Simulation summary

karelianite (V2O3)
functional: r2SCAN+rVV10
calculated band gap Eg: 0.00 eV
lab value: V2O3 (monoclinic, antiferromagnetic insulator, C2/c): band gap = 0.75 eV (single crystal, optical conductivity)

Rh2Pd6ZnIn7 (P4/mmm, tetragonal), (1 1 2) surface
functional: r2SCAN+rVV10
E_vac − EF: 4.62 eV

MnIn15Te7Se16Br (Cm, monoclinic)
functional: r2SCAN+rVV10
formation enthalpy: -0.60 eV atom⁻¹

LiHf4Cu2Si4P2Se2Cl (I4/mmm, tetragonal)
functional: r2SCAN+rVV10
cell volume per atom: 16.8 Å³/atom

NaLi5MgTe4 (Pmmn)
functional: optB86b-vdW
cell volume per atom: 26.6 Å³/atom

Cu17AlP9 (Pmm2, orthorhombic), (1 0 0) surface
functional: r2SCAN meta-GGA
surface energy: 0.96 J/m²

Mg3NiO4 (Pm-3m, cubic), (1 0 0) surface, against: Si
functional: r2SCAN+U+rVV10
remark: from the mean of two faces 0.4 eV apart
semilocal ionisation potential IP = E_vac − EV: 5.27 eV
electron affinity at the semilocal level: 1.36 eV

KNi9Ge4 (I4/mcm, tetragonal)
functional: RPBE
remark: on (110)
potential of zero charge (RPBE): -1.23 V
RPBE electric double-layer capacitance: 14.3 μF/cm²